Meep, on r2SCAN+rVV10 run on Sc4SiTe3 [P2/c] finished: ER of the wire-grid polarizer (WGP) at 365 nm = 22.4 dB, pass-axis transmittance of the wire grid at 365 nm = 68 %
MPB, on r2SCAN with the gap of HSE06 run on Pb2TiO(AsO4)2 [#14] finished: short-wavelength limit of anomalous group-velocity dispersion in a waveguide = 661 nm
r2SCAN+rVV10 run on Ag2CdGeTe4 [#82], (2 1 3) face (remark: may be polar) finished: surface energy σ = 0.46 J/m²
AMSET without the carriers' screening of phonons (r2SCAN's bands fitted to HSE06's, with spin-orbit coupling) run on Mg5SeS4 [I4/mmm] finished: AMSET-calculated electron mobility μe at 600 K = 21 cm²/(V s), n-type PF_max at 600 K calculated with AMSET = 6.0 μW/(cm K²), thermoelectric power from AMSET for 10¹⁹ electrons/cm³ at 600 K = -316 uV/K, peak n-type ZT at 600 K with an assumed lattice thermal conductivity = 0.26, electron drift mobility along the second-best axis at T = 600 K from AMSET = 22 cm²/(V s), polar optical phonon scattering rate of electrons in the pure crystal at 600 K = 228.9 per ps
r2SCAN run on CuGeAsS [#160] finished: density = 5.04 g/cm3, energy above the lowest-energy combination of other phases = -18 meV atom⁻¹, cohesive energy = 3.66 eV per atom, density of states at the Fermi energy = 0.03 per eV per atom
r2SCAN+rVV10 run on NaZn2AlS4 (sodium zinc aluminum sulfide) [#31], temperature: 300 finished: phonon thermal conductivity along the c axis at 300 K from r2SCAN Boltzmann transport calculations = 4.36 W m⁻¹ K⁻¹
r2SCAN+U run on orthoferrite SmFeO3 (remark: without scattering by spins) finished: κph,a (600 K, r2SCAN+U BTE) = 2.92 W m⁻¹ K⁻¹, lattice contribution to the thermal conductivity along b at 600 K (Peierls–Boltzmann equation, r2SCAN with a Hubbard U correction) = 3.34 W m⁻¹ K⁻¹, r²SCAN+U Boltzmann transport lattice thermal conductivity κ_lat along [001] at 600 K = 3.25 W m⁻¹ K⁻¹, largest eigenvalue of κ_lat (r2SCAN+U, phonon BTE, T = 600 K) = 3.34 W m⁻¹ K⁻¹, directionally averaged isotopically pure lattice thermal conductivity κ_lat at 600 K from the Boltzmann transport equation with r²SCAN+U = 3.19 W m⁻¹ K⁻¹
r2SCAN run on LiGaSe2 [Pna21] finished: mean atomic volume = 23.5 Å³ per atom; vs measured: volume = 22.98 Å³/atom (diffraction)
HSE06 with spin-orbit coupling run on Cu(NH3)Cl [I213] finished: HSE06 spin-splitting energy ΔE at the CBM = 0.000 meV, HSE06+SOC band gap = 3.66 eV, VB-edge spin splitting Δv from HSE06 = 0.000 meV, linear-in-k spin-splitting parameter of the valence band edge from HSE06 = 0.00 eV Å, coefficient of the k-linear term in the conduction-band-edge spin splitting calculated with HSE06 = 0.00 eV Å, offset of the smallest direct gap above the band gap from the HSE06 hybrid functional with spin-orbit interaction = 0.90 eV
r2SCAN run on Hf4AlC2 (hafnium aluminum carbide) [#63] finished: ΔHf = -0.74 eV per atom
r2SCAN run on Fe10GaB3 [Fm-3m] finished: density = 7.29 g/cm3, energy above the lowest-energy combination of other phases = 103 meV atom⁻¹, cohesive energy = 4.95 eV per atom, density of states at the Fermi energy = 0.41 per eV per atom
r2SCAN, without spin-orbit coupling, over all directions run on NaSCN [#62] finished: conduction-band effective mass = 1.46 mₑ
r2SCAN, with independent particles run on NdScO3 [Pnma], gap: own, wavelength: 228, period: 118, width: 35, height: 177 finished: thin-film refractive index (n) at λ = 228 nm = 3.00, film k at 228 nm = 0.32
r2SCAN run on intermetallic CaIr2Al10 [#63], (0 1 0) face finished: surface energy σ = 1.32 J/m²
r2SCAN run on SrNi3Ge2 [P63/mmc] finished: spin polarization P of the electric current (P < 0 for minority spin) = 0.00 %, ωp,min over all directions = 1.16 eV, ħω_p (largest principal component) = 5.89 eV, resistivity scaling figure of merit ρ0 × λ = 13.2 10⁻¹⁶ Ω m², best-axis ρλ product = 9.1 10⁻¹⁶ Ω m², product of bulk resistivity and mean free path along the least favourable axis = 132.2 10⁻¹⁶ Ω m²
Boltzmann equation in r2SCAN run on La3GaO6 (lanthanum gallium oxide) [#36] finished: relative coherence contribution to the lattice thermal conductivity at 300 K (BTE, r2SCAN) = 11.73 %, ratio of κL in the most conductive direction to that in the least conductive at 300 K (Boltzmann transport, r²SCAN) = 1.57, lowest directional κL at 300 K (r2SCAN) = 2.51 W m⁻¹ K⁻¹, mean fractional phonon linewidth at T = 300 K from r²SCAN Boltzmann transport calculations = 2.53 %, BTE-calculated mean phonon thermal conductivity κph at 300 K using the r²SCAN functional = 3.17 W m⁻¹ K⁻¹
rev-vdW-DF2 run on Ba3InN (barium indium nitride) [#12] finished: ΔHf = -0.55 eV per atom
r2SCAN run on Sc4ZrO (scandium zirconium oxide) [#166], (01-12) face finished: E_vac − EF = 3.48 eV
r2SCAN+U, with HSE06's ε∞ run on Cu2Ti3O8 (copper titanium oxide) [#12] finished: maximum zone-center phonon frequency with LO-TO splitting = 761 cm⁻¹, static birefringence Δn(0) = 2.73
r2SCAN+rVV10 run on intermetallic SrPdIn2 [#63], (0 1 0) face finished: surface energy σ = 0.81 J/m²
r2SCAN+U+rVV10 run on BaTmCo4O7 [P1] (remark: 4f moments left out; the magnetic order is undecided) finished: net magnetization = 0.00 Bohr magnetons per atom
Boltzmann equation in r2SCAN+rVV10 run on kesterite Cu2BeSnS4, temperature: 300 finished: BTE-calculated mean phonon thermal conductivity κph at 300 K using the r²SCAN functional = 7.62 W m⁻¹ K⁻¹, lowest principal lattice thermal conductivity at 300 K from the phonon Boltzmann equation with r2SCAN force constants = 7.46 W m⁻¹ K⁻¹, ratio of κL in the most conductive direction to that in the least conductive at 300 K (Boltzmann transport, r²SCAN) = 1.03, average frequency-normalised phonon broadening at 300 K from r2SCAN including dispersion interactions = 2.2 %
r2SCAN run on YInN2 (yttrium indium nitride) [#51] finished: net magnetization = 0.00 Bohr magnetons per atom
HSE06 run on NaSr2LaTi4O12 [#111] finished: theoretical bandgap energy = 3.42 eV
Boltzmann equation in r2SCAN run on MgZn2Se3 (magnesium zinc selenide) [#36], temperature: 300, grain: 20 finished: BTE-calculated mean phonon thermal conductivity κph at 300 K using the r²SCAN functional = 12.35 W m⁻¹ K⁻¹, lowest principal lattice thermal conductivity at 300 K from the phonon Boltzmann equation with r2SCAN force constants = 11.34 W m⁻¹ K⁻¹, ratio of κL in the most conductive direction to that in the least conductive at 300 K (Boltzmann transport, r²SCAN) = 1.18, mean fractional phonon linewidth at T = 300 K from r²SCAN Boltzmann transport calculations = 0.90 %, relative coherence contribution to the lattice thermal conductivity at 300 K (BTE, r2SCAN) = 1.00 %, r2SCAN orientationally averaged lattice thermal conductivity κ_lat for 20 nm grains at 300 K = 2.66 W m⁻¹ K⁻¹; vs measured: MgZn2Se3 (alloy, P63mc): thermal conductivity = 2.287 W/(m K) (295 K, photopyroelectric calorimetry)
HSE06 run on PbPdCl6 (lead palladium chloride) [#166] finished: theoretical Eg^dir = 1.75 eV, theoretical band gap with SOC = 1.72 eV
optB86b-vdW run on Ba4Ga3Si (barium gallium silicide) [#38] finished: theoretical bandgap energy = 0.00 eV
r2SCAN run on Y3InS6 (yttrium indium sulfide) [#58] finished: highest principal lattice thermal conductivity (LTC) at 300 K from an r2SCAN phonon BTE calculation = 2.63 W m⁻¹ K⁻¹
DD-r2SCANH with spin-orbit coupling run on Ag2S (silver sulfide) [#63] finished: theoretical bandgap energy = 1.75 eV; vs measured: Ag2S (P21/c): band gap = 1.06 eV
r2SCAN+U run on Sc2MoO6 [P42/mnm] finished: Debye velocity vD = 4.91 km/s, fastest elastic wave speed in any crystal direction = 9.69 km/s, lowest elastic wave velocity along any direction = 2.83 km/s, polycrystalline acoustic impedance = 37.5 MRayl, Cahill's glass limit of the phonon thermal conductivity at 300 K = 1.39 W m⁻¹ K⁻¹
r2SCAN run on L10 FeNi [#123] finished: ΔHf = -0.10 eV per atom
the bands' velocities (r2SCAN, with PBEsol's spin-orbit correction) run on Ta5As4 (tantalum arsenide) [#87] finished: plasma energy ħω_p (r2SCAN) = 2.32 eV